Calculated properties

BeB₂O₄ (R-3), (11-20) surface | r²SCAN | specific surface energy 1.3 J/m2
Ag2AlBO4 (P21/c) | r²SCAN | computed band gap Eg 1.2 eV
GeRuO₄ (Cmcm) | r²SCAN | largest atomic magnetic moment 1.05 μ_B | magnetization 0.00 T | energy by which FM order is favored over the best competing order -21 meV per magnetic atom
barium copper oxide (BaCu₃O₄) (Cmmm) | r²SCAN | mean atomic volume 15 A^3/atom [experiment: volume = 14.97 Å³/atom (diffraction)]
yttrium sulfide (Y₂S₃) (R-3c) | SCAN | heat of formation -2.4 eV/atom [experiment: Y2S3 (P21/m): formation enthalpy = -1180 kJ/mol (298 K)]
hafnium silicide (HfSi₆) (Cmmm) | r²SCAN | mean atomic volume 19 A^3/atom
yttrium iron germanide (YFeGe) (P4/nmm) | r²SCAN | volumetric mass density 6.28 g/cm^3 | decomposition energy (negative if stable) 90 meV atom⁻¹ | E_coh 4.78 eV/atom | Fermi-level density of states 0.48 per eV per atom
magnesium tungsten hydride (Mg₃W₂H₁₈) (R-3c) | r²SCANh | mean atomic volume 8 A^3/atom
Fe-Co-Pd compound FeCo₂Pd (P4/mmm) | r²SCAN | bulk modulus B 186 GPa
KSrNi2Ti8N12 (C2/m), double counting: fixed, bands: pbesol, kelvin: 600 | PBEsol+DMFT at 600 K with a fixed double counting, paramagnetic | computed paramagnetic-phase band gap from dynamical mean-field theory 0.0 eV | m*/m_band (DMFT) 3.89 | Sommerfeld coefficient γ per formula unit from DMFT 132.4 mJ/(mol K²) | maximum persistent local magnetic moment along one axis in the paramagnetic state (DMFT) 0.67 μ_B | largest equal-time local moment ⟨m_z²⟩^(1/2) from dynamical mean-field theory (DMFT) 1.36 μ_B
L21 Co₂FeAl | r²SCAN | heat of formation -0.4 eV/atom [experiment: Co2FeAl (alloy, Pm-3m): formation enthalpy = -90 kJ/mol (298 K, high-temperature direct synthesis calorimetry)]
silver mercury indium telluride (AgHg₂InTe₄) (Pmn2₁), (010) surface | r²SCAN+rVV10 | ionization potential 5.2 eV